Calculated properties

## monoclinic Ge₄Hf₂Ti₃(010) (P2₁/c), 13.7 Å film
HISS results
theoretical bandgap: 0.0 eV

## Rb4AsI (C2/m)
r²SCAN results
remark: doubtful: the gap is so narrow that the bands may be crossed or inverted
theoretical bandgap: 0.0 eV

## Ba2MgO3 (C2/c)
HSE06 results
theoretical bandgap: 5.1 eV

## OsTe2, (010) film, about 13 Å thick, with S for the outermost Te
HSE12+SOC results
theoretical bandgap: 0.0 eV

## trigonal dititanium carbide (P3̄m1)
vdW-DF3-opt2 results
theoretical bandgap: 0.0 eV

## Ga5PNAs2Sb (Cm)
PBEsol results
theoretical bandgap: 0.0 eV

## NbPt₂, (110)-oriented slab, about 10 Å thick, with Ta for the outermost Nb
LDA results
theoretical bandgap: 0.0 eV

## monoclinic Cd₂IP₃(010) (C2/c), 4.6 Å film
PBEsol results
theoretical bandgap: 0.2 eV
measured: bulk Cd2IP3 (C2/c): band gap = 1.74 eV (powder)

## monoclinic Fe₃Ni₂PdPt₃ (Cm)
r²SCAN results
theoretical bandgap: 0.0 eV

## tetragonal Ga₂HfZr(001) (I4̄m2), 10.1 Å film
HSE06 results
theoretical bandgap: 0.0 eV

## monoclinic F₄O₂Rb₂Te(110) (C2/m), 10.4 Å film
HSE06 results
theoretical bandgap: 5.3 eV

## monoclinic MoSe₂Te₂V (Pm)
rVV10 results
theoretical bandgap: 0.0 eV